First-principles data

Crystal; Symmetry; System; Functional; Volume [Å³/atom]; measured
PbZn3S2Se2; Cmm2, no. 35; -; r2SCAN; 23.8; -
indium orthovanadate; I4_1/a, no. 88; -; r2SCAN+D3(BJ); 10.8; InVO4 (Cmcm): volume = 13.53 Å³/atom (diffraction)
lithium cobalt dioxide; Pmmn, no. 59; -; r2SCAN; 8.0; LiCoO2 (R-3m): volume = 8.06 Å³/atom (diffraction)
Pd5SnSe2; I4/mmm; -3% biaxial strain in the (001) plane; HSE06+D3(BJ); 16.4; -
Ba2NF; R-3m; -; BEEF-vdW; 24.0; -
In2Al2N3As; Cmm2, no. 35; -; LDA; 15.0; -
ScMo5; C2/m, no. 12; 6 GPa; r2SCAN; 15.8; -
Ta2V4N3; C2/m, no. 12; -; vdW-DF3-opt1; 11.3; -
Ti2GeSi; Amm2, no. 38; -; r2SCAN; 17.5; -
Be6S5O; P31m; -0.8% biaxial strain in the (0001) plane; PBEsol+D3(BJ); 12.2; -
Mg6SO3Se2; P1, no. 1; -; r2SCAN; 17.3; -
magnesium dicarbide; P4_2/mnm, no. 136; -; r2SCAN; 12.7; -
Rb2YScS4; P2/m, no. 10; -; HSE06; 25.9; -
Nb2V3Fe; R-3m, no. 166; -; HSE06; 14.3; -
chalcopyrite copper aluminium ditelluride; -; biaxially strained by -2.4% in the (001) plane; PBEsol+D3; 26.1; -
Ta2NbAsP2; Cc; -; r2SCAN+SOC; 16.3; -
MgBeGe2P4; I-4; -1.2% biaxial strain in the (001) plane; LDA; 18.9; -
Ga3AsBi2; P3m1, no. 156; -; LDA; 27.8; -
MgSn5; P-62m, no. 189; -; PBEsol; 25.3; -
BaPd2Sn2; C2/m, no. 12; -; HSE06; 25.3; -
Sc2InAl2N5; R-3m, no. 166; -; PET-OMAD-S (machine-learned potential); 10.3; -
Sc2Si; I4/mcm, no. 140; -; r2SCAN; 20.4; -
AuCrSe2; R3m, no. 160; -; HSE06; 21.0; -
SbRh3; Pm-3m; -; AM05; 15.0; -